Simulation summary

ordered WS$_{0.5}$Se$_{1.5}$, nanosheet, uniaxial strain of +3% in the sheet plane, transverse to the shortest primitive vector, no Poisson relaxation; SCAN; hole mass (harmonic mean over directions) 0.374 m_e; energy relative to the unstrained cell 10.82 meV/atom; uniaxial stress, positive in tension 3.740 N/m
MoS2, sheet, -2.4% biaxial strain in its plane; RPBE; hole mass (harmonic mean over directions) 0.634 m_e; energy relative to the unstrained cell 17.98 meV/atom; mean in-plane stress, positive in tension -4.223 N/m
cubic NbN, pressure: 8 GPa; r²SCAN (remark: without LO-TO splitting); top optical phonon 414 cm⁻¹
anatase TiO$_{2}$ in I4$_{1}$/amd, no. 141, +1% uniaxial strain parallel to [001]; mBJ; theoretical smallest direct gap 3.566 eV [experimental value: unstrained TiO2 (anatase, I41/amd): smallest direct gap 3.98 eV (experiment quoted from earlier work)]
Al4 As5 Ga2 Sb1 in P3m1, no. 156; PET-OMat-S (machine-learned potential); shear modulus (Hill average) 35.35 GPa; Young's modulus (Hill average) 88.77 GPa; elastic constant C11 109.9 GPa; elastic constant C12 38.83 GPa; elastic constant C13 29.86 GPa; elastic constant C33 127.7 GPa
Ba2HfTe4 in I4/mmm; PBE; elastic constant C44 12.26 GPa
Ga1 S1, nanosheet; GLLB-SC; hole mass (harmonic mean over directions) 1.023 m_e
SnCdO2 in P4mm; rVV10; energy of formation -1.1 eV per atom
Co1 La2 Ni1 Se6 in R$\bar{3}$, no. 148, in the La$_{2}$CoNiS$_{6}$ lattice; PBE; density of states within about 0.2 eV of the Fermi level 0.523 states/eV per atom
O5 Pd1 Se2 in C2/c, no. 15, +6.75% shear deformation between [001] and [010]; rev-vdW-DF2; theoretical band gap 0.7 eV
Al4Se3S in P3m1, -1% biaxial strain in the (0001) plane; PBE+D3(BJ) (remark: without LO-TO splitting); top optical phonon 478 cm⁻¹
Ge3 Ni2 Pd2 Si1 in Pm, no. 6, +1% (001) biaxial strain; PBE; density of states within about 0.2 eV of the Fermi level 0.289 states/eV per atom
laitakarite (Bi$_{4}$Se$_{3}$) in R$\bar{3}$m, no. 166, +1.6% (0001) biaxial strain; optB88-vdW; energy relative to the unstrained cell 3.239 meV/atom; mean in-plane stress, positive in tension 1.000 GPa
MnGeS2 in C2/m; LDA (VWN)+U; net moment 0.0 μB per atom
Nb1 O6 Zr2 in P$\bar{3}$m1, no. 164; PBE; density of states within about 0.2 eV of the Fermi level 0.669 states/eV per atom
Bi3SbS3Te3, sheet, +2% biaxial strain in its plane; PBE; mean distance to the nearest neighbour 2.938 Å; height between the outermost atoms 7.056 Å; shortest distance from Te to its first shell of neighbours 3.010 Å; longest distance from Te to its first shell of neighbours 3.081 Å
Hf2Si3C5 in R3m; PBE; volume 13 Å³ per atom
Ge1 N4 Si2 in Imma, no. 74; PBE; volume 9 Å³ per atom
Be3CuO4 in Amm2; PBE; density 3.792 g/cm³; mean distance to the nearest neighbour 1.668 Å; lattice constant a 2.753 Å; lattice constant b 6.713 Å; lattice constant c 7.325 Å; mean distance from the Cu site to its 4 nearest neighbours 1.930 Å
InAlO3 in C2/m; HSE06@PBE; theoretical smallest direct gap 4.398 eV
Re1 S4 V1, nanosheet; PW91; electron affinity 4.6 eV
Al1 In1 N3 Sc1 in P3m1, no. 156, -4.5% uniaxial strain parallel to [1$\bar{1}$00]; PBE; theoretical smallest direct gap 1.953 eV
K2NiF4-type Ba$_{2}$PbO$_{4}$; HSE06@PBE; theoretical band gap 2.3 eV [experimental value: band gap 1.7 eV (tetragonal, powder)]
Al3 As1 P2 in P3m1, no. 156, +1.6% (0001) biaxial strain; SevenNet-0 (machine-learned potential); energy relative to the unstrained cell 5.363 meV/atom; mean in-plane stress, positive in tension 2.468 GPa
BiAlO3 in R3m; MACE-MPA-0 (machine-learned potential); volume 12 Å³ per atom
CaZnCd2F8 in Immm; HSE06@PBE; theoretical band gap 5.7 eV
beta-K$_{2}$CO$_{3}$; r²SCAN; theoretical smallest direct gap 4.612 eV
CuAu-ordered GaAs$_{0.5}$Sb$_{0.5}$; HSE06; theoretical smallest direct gap 0.674 eV [experimental value: GaAs0.5Sb0.5 (alloy, F-43m): band gap 0.81 eV]
Hf2 O8 Si1 Ti1 in I$\bar{4}$m2, no. 119, -1% (001) biaxial strain; PBE; theoretical smallest direct gap 3.865 eV
O3 Ti1 Y1 in R$\bar{3}$c, no. 167, in the YAlO$_{3}$ lattice; PBE (remark: doubtful); spin polarisation near the Fermi level 51.61 %
Ga2 S4 Zn1 in Ama2, no. 40; PET-OMAD-S (machine-learned potential); energy of formation -0.7 eV per atom
rock-salt ZrN; PBE; density of states within about 0.2 eV of the Fermi level 0.336 states/eV per atom; mean Fermi velocity 10.11 10⁵ m/s